{"formula": "CuCo7", "sg": "Fm-3m", "xc": "SevenNet-0 (machine-learned potential)", "formation energy from the elements [eV atom⁻¹]": 0.07}
{"formula": "Mo3NbSe2Te6", "sg": "P3m1", "xc": "r²SCAN+rVV10", "average DOS within approximately ±0.4 eV of the Fermi level [states/eV per atom]": 0.304}
{"formula": "CrLi2Br4", "sg": "C2/m", "xc": "DFT-PBEsol", "net spin moment [μB per atom]": 0.00}
{"formula": "CuNi7N2", "sg": "P4/mmm", "case": "fixed Mn7CuN2 cell", "xc": "DFT-PBEsol", "average DOS within approximately ±0.2 eV of the Fermi level [states/eV per atom]": 1.467, "spin polarisation in the vicinity of the Fermi level [%]": -40.72, "largest on-site spin moment [μ_B]": 0.649}
{"formula": "cubic trivanadium silicide", "xc": "rev-vdW-DF2", "mean atomic volume [Å^3/atom]": 12.8, "observed": "volume 13.30 Å³/atom (diffraction)"}
{"formula": "magnesium germanium nitride", "sg": "R-3m", "case": "+1% uniaxial strain parallel to [1-100]", "xc": "DFT-r2SCAN", "energy relative to the unstrained structure [meV per atom]": 1.193, "tension-positive uniaxial stress [GPa]": 4.001}
{"formula": "Ag4SiGeS6", "sg": "Cm", "case": "at 8 GPa", "xc": "PET-OMat-S+D3(BJ) (machine-learned potential)", "mean atomic volume [Å^3/atom]": 18.1}
{"formula": "SnMn2Se4", "sg": "I-42m", "xc": "DFT (LDA)", "net spin moment [μB per atom]": 0.00}
{"formula": "Al5Ag2", "sg": "C2/m", "xc": "HISS+SOC", "average DOS within approximately ±0.2 eV of the Fermi level [states/eV per atom]": 0.281}
{"formula": "Cd6ZnBa", "sg": "P4/mmm", "xc": "DFT (LDA)", "average DOS within approximately ±0.2 eV of the Fermi level [states/eV per atom]": 0.478}
{"formula": "InHgPdPt", "sg": "Pmmm", "case": "at 16 GPa", "xc": "DFT (LDA)", "calculated Eg [eV]": 0.00}
{"formula": "LaWO4", "sg": "C2/c", "xc": "vdW-DF2", "remark": "doubtful: it includes the strain energy of another functional's geometry", "formation energy from the elements [eV atom⁻¹]": -3.03}
{"formula": "AlCu2Zr5", "sg": "I4/mmm", "xc": "rSCAN", "average DOS within approximately ±0.2 eV of the Fermi level [states/eV per atom]": 0.765}
{"formula": "GaAlMn2", "sg": "P4/mmm", "xc": "DFT-PBEsol", "net spin moment [μB per atom]": 0.91}
{"formula": "AgLa2LiO2Se2", "sg": "P-4m2", "xc": "EV93", "hole effective mass (harmonic mean over directions) [m_e]": 0.623}
{"formula": "D022 niobium trialuminide", "sg": "I4/mmm", "xc": "DFT (LDA)", "mean atomic volume [Å^3/atom]": 15.3}